Crystal & Space group & Case & Theory & Remark & Result & lab value \\
\hline
CsGa$_7$ & R-3m, rhombohedral & - & DFT (r2SCAN) & - & relative increase in electrical resistivity with temperature at 300 K 0.35 % per K; resistivity ρ at T = 77 K 20 uOhm cm; resistivity of a 8 nm nanowire along the most favorable of the three axes at 300 K 110 uOhm cm; current-weighted carrier mean free path ℓ (300 K) 10 nm; τ$_{Drude}$ (300 K) 7.3 fs; carrier thermal conductivity at 300 K according to the Wiedemann–Franz law 7.3 W/(m K) & - \\
fcc lithium & - & - & DFT (r2SCAN) & - & superconducting Tc (mu* = 0.10) 0.47 K; superconducting Tc (mu* = 0.16) 0.00 K & - \\
AgPdO$_2$ & P2/m, monoclinic & electron transport & r2SCAN with spin–orbit coupling & The undoped crystal's own electrons and holes change the coefficient by 10 μV/K or more up to 10¹⁸ per cm³ at 300 K, up to 10²⁰ at 600 K and up to 10²⁰ at 900 K, and the second set's often at heavier doping and lower temperature too. Those values hang on the gap, and on giving electrons and holes the same relaxation time. r2SCAN usually makes a gap too narrow. HSE06 gives these bands a gap of 1.23 eV & largest ratio of power factor to scattering time at 300 K 12 ×10¹⁰ W/(m K² s); largest ratio of power factor to scattering time at 600 K 28 ×10¹⁰ W/(m K² s); largest ratio of power factor to scattering time at 900 K 45 ×10¹⁰ W/(m K² s) & - \\
Sc$_2$Te$_5$O$_{13}$ & P-1, triclinic & - & r2SCAN+rVV10 and r2SCAN & - & frequency of the strongest IR mode 604 cm⁻¹; highest infrared intensity among the vibrational modes 2170 km/mol; total infrared intensity 19861 km/mol; highest polar LO phonon frequency 838 cm⁻¹ & - \\
strontium metavanadate & P-31m, trigonal & hole transport & HSE06 with spin–orbit coupling & - & thermopower S with 1e+18 carriers/cm³ at 600 K 799 μV/K; thermopower S with 1e+19 carriers/cm³ at 600 K 601 μV/K; thermopower S with 1e+20 carriers/cm³ at 600 K 405 μV/K; thermopower S with 1e+21 carriers/cm³ at 600 K 221 μV/K & - \\
HgAs$_2$O$_6$ & P-31m, trigonal & electron transport & HSE06 with spin–orbit coupling & - & thermopower S with 1e+18 carriers/cm³ at 600 K -403 μV/K; thermopower S with 1e+19 carriers/cm³ at 600 K -212 μV/K; thermopower S with 1e+20 carriers/cm³ at 600 K -69 μV/K & - \\
CrNbO4 & C2/m & at 600 K & r2SCAN+U & - & median heat-carrier MFP 34 nm; median v$_g$ (heat carriers) 3.7 km/s; median relaxation time τ of the heat carriers 7.1 ps & - \\
CaSi$_2$O$_5$ & P-1, triclinic & - & DFT (r2SCAN) & - & pressure coefficient of the highest-frequency mode 5.1 cm-1/GPa; mode Grüneisen parameter of the highest-frequency phonon 0.56; lowest Grüneisen parameter among modes from 50 cm-1 upward -0.08; bulk modulus 118 GPa & CaSi2O5 (C2/c): bulk modulus 178.2 GPa (single crystal, single-crystal X-ray diffraction to 5.9 GPa) \\